With r2SCAN+rVV10, we obtain for FeCo3Pd4Ni6 [Pm, No. 6] an enthalpy of formation of 0.06 eV/atom.
Calculations on TiNbO4 [I-4m2, No. 119] (keeping the HfNbO4 lattice) with EV93 yield a net magnetization of 0.13 μ_B/atom.
Calculations on In6GaAs2Sb5 [R3m] with MACE-MPA-0 (machine-learned potential) yield a lowest zone-center optical phonon frequency (negative if imaginary) of 19.98 cm-1.
Calculations on SrLaVO4 [Cmmm, No. 65] with HISS (remark: doubtful: the cells may be in different spin or electronic states, so their differences needn't come from the stated change) yield a computed energy band gap of 3.02 eV.
With SCAN+rVV10, we obtain for NpAl3 [Pm-3m, No. 221] (+4.5% strain applied along the [110] axis) (remark: not the ground state) a net magnetization of 1.05 μ_B/atom.
Calculations on Si2HCl5 [P21/c, No. 14] (pressure: 1 GPa) with HSE06+D3(BJ) yield a conduction-band effective mass of 1.94 m_0.
Calculations on CdSiN2 [I-42d, No. 122] ((001)-plane biaxial strain: +2.4%) with HSE yield a computed minimum vertical band gap of 3.541 eV, a hole eff. mass (directional harmonic avg.) of 1.286 m_0, an energy relative to the unstrained structure of 8.713 meV per atom and an average in-plane normal stress (+ tensile, − compressive) of 4.911 GPa.
With TM, we obtain for Y2AsTe [R-3m, No. 166] an enthalpy of formation of -1.61 eV/atom.
Calculations on RbAgSiCl6 [P312, No. 149] with GGA-PBEsol yield an elastic stiffness c33 of 16.22 GPa and an elastic stiffness c44 of 6.58 GPa.
With r²SCAN, we obtain for B2 TaRu [Pm-3m] (at 4.5 GPa) a lattice parameter along the a axis of 3.142 Å, a mass per unit volume of 15.10 g/cm3, a ⟨d_NN⟩ of 2.721 Å, a minimum first-shell distance around Ta of 2.721 Å, a maximum first-shell bond length around tantalum of 2.721 Å and a ΔV/V_0 of -1.609 %. When TaRu (L1_0, P4/mmm) at ambient pressure is measured, the density is 14.83 g/cm³. When TaRu (Pm-3m) at ambient pressure is measured, a = 3.187 Å (diffraction).
With MACE-MPA-0 (machine-learned potential), we obtain for BaLi4Se3 [Cmcm, No. 63] a G_Hill of 22.13 GPa, an isotropic Young's modulus in the Voigt–Reuss–Hill (VRH) scheme of 54.68 GPa, a polycrystalline Poisson's ratio ν (Hill average) of 0.235, a polycrystalline P-wave velocity of 4.115 km s⁻¹, a S-wave velocity of the polycrystalline material of 2.422 km s⁻¹ and a Debye temperature Θ_D from the average sound velocity of 284.7 K.
With GGA-PBEsol, we obtain for TaW3Ni2 [Cmmm, No. 65] (remark: without LO-TO splitting) a highest Γ-point phonon frequency of 245 cm-1.
With SG4, we obtain for In3AlB8 [P6/mmm, No. 191] a near-Fermi-level density of states (DOS, window half-width ≈ 0.4 eV) of 0.267 states/eV per atom.
With SOGGA11, we obtain for CeYAu4In2 [P4/mmm, No. 123] (remark: doubtful: it includes the strain energy of another functional's geometry) an enthalpy of formation of -0.58 eV/atom.
With r²SCAN, we obtain for Pb3GeSi10 [R3m, No. 160] (keeping the Sn3GeSi10 lattice) a near-Fermi-level density of states (DOS, window half-width ≈ 0.4 eV) of 0.113 states/eV per atom.
With HSE, we obtain for In2AlSb2As [Cm, No. 8] a computed energy band gap of 0.76 eV.